Computed values

According to r2SCAN+rVV10, Tl2Nb3S6 (space group No. 155) has a cell volume per atom of 21.6 Å^3/atom.
According to r2SCAN, Mg2ZnP2 (space group No. 156) has a crystallographic density Dx of 3.19 g/cc, an energy relative to the most stable decomposition products of 15 meV atom⁻¹ and a cohesion energy of 2.97 eV atom⁻¹.
According to r2SCAN, Ni2AlSi3 (space group No. 224) has a cell volume per atom of 13.2 Å^3/atom.
According to PBEsol, ZrTe4 (space group P4/mcc) has an electron-phonon-coupling-weighted log-average phonon energy of 10.0 meV and a λ⟨ω²⟩ of 61 meV².
According to r2SCAN, B1 cesium bromide (spin-unpolarized) has a ΔHf of -2.02 eV atom⁻¹. When CsBr (Pm-3m) is measured, the formation enthalpy is -2.103 eV/atom (298.15 K, evaluated thermochemical data).
According to r2SCAN, Cu6P2S (space group P-3m1) has a ΔHf of -0.13 eV atom⁻¹.
At the self-consistent phonons (a learned potential corrected by r2SCAN+rVV10, on DFT's structure as the potential relaxed it when warm) level, cubic sodium bismuthide shows a F_vib(300 K, SCPH, r2SCAN-corrected MLIP) of -57.8 meV atom⁻¹, a volume at 300 K from SCPH with an r2SCAN-corrected machine-learned potential of 28.01 Å^3/atom and an anharmonicity metric σA (SCPH, T = 300 K, relaxed with an MLFF corrected to the r2SCAN+rVV10 level) of 0.32.
According to r2SCAN+rVV10, zinc cyanamide (ZnCN2) (space group No. 166) has a ΔHf of -0.14 eV atom⁻¹.
According to r2SCAN+rVV10, Ca2MgN2 (space group No. 36) has a hydrostatic piezoelectric strain constant of 1.7 pC/N, a minimum principal piezoelectric strain coefficient for a field along the polar axis of -2.7 pC/N, a highest piezoelectric charge constant in shear of 6.6 pC/N and a max. thickness-shear k² of 1.5 %.
According to DD-r2SCANH with spin-orbit coupling, LaBiO2Se (space group I4mm) has an Eg^dir − Eg (DD-r2SCANH) of 0.12 eV.
At the r2SCAN level, Mn4AlB4 (space group No. 71) shows an energy relative to the most stable decomposition products of 35 meV atom⁻¹ and a density of states at the Fermi energy of 0.41 per eV per atom.
At the HSE06 level, SrGeSeS (space group No. 14) shows a computed smallest direct gap of 2.40 eV.
According to r2SCAN, Lu3TlN (space group No. 221) has a ΔHf of -1.06 eV atom⁻¹.
According to r2SCAN+rVV10, harmonic, cubic Laves phase CaRh2 has a r2SCAN wavenumber of the lowest Γ-point optical phonon (negative when imaginary) of 98 cm-1, a r2SCAN wavenumber of the highest optical mode at Γ excluding the non-analytical term of 267 cm-1, a r2SCAN frequency of the softest cell-doubling mode (imaginary shown as negative) of 70 cm-1, a largest imaginary phonon frequency (r2SCAN, given as negative, 0 if none) of 0 cm-1, a maximum phonon wavenumber at the r2SCAN level of 267 cm-1 and an avg. phonon freq. (DFT, r2SCAN) of 152 cm-1.
According to PBEsol, Ba2PtGa (space group No. 160) has a ΔHf of -0.64 eV atom⁻¹.
According to r2SCAN, Na2AgTaO4 (space group No. 13) has a shear modulus of 37.5 GPa and a Young's modulus of 96.5 GPa.